Simulation summary

* CdIn2GeO6 (#146): GGA-PBEsol ΔE_f -1.6 eV/atom
* Cd4HgSe5 (P3m1): PET-MAD-S 1.6 (machine-learned potential) ΔE_f -0.7 eV/atom
* Hf2Ta3C5 (#166): revTPSS (remark: doubtful: it includes the strain energy of another functional's geometry) ΔE_f -0.9 eV/atom
* Bi2O2Se (#139): PW91 (remark: doubtful: it includes the strain energy of another functional's geometry) ΔE_f -1.0 eV/atom; vs experimental value: formation enthalpy -438 kJ/mol, or -0.907 eV per atom (give or take 0.035, at 298 K, from decomposition pressures)
* B4N3P (#25): r²SCAN+D3(BJ) (remark: doubtful: it includes the strain energy of another functional's geometry) ΔE_f -0.6 eV/atom
* Ir2GeSi (#4): PET-OMat-S (machine-learned potential) ΔE_f -0.4 eV/atom
* GaAl4P5 (I-4): AM05 (remark: doubtful: it includes the strain energy of another functional's geometry) ΔE_f -0.5 eV/atom
* MoV3S8 (C2/m): rev-vdW-DF2 (remark: doubtful: it includes the strain energy of another functional's geometry) ΔE_f -0.9 eV/atom